Calculations on B2 ScPt (space group No. 221) with LDA yield an E_form of -1.24 eV atom⁻¹. As measured, it has a formation enthalpy of -209.6 kJ/mol, or -1.086 eV/atom.
With r²SCAN-L, we obtain for Cs2Sb (space group Pnma) an E_form of -0.55 eV atom⁻¹.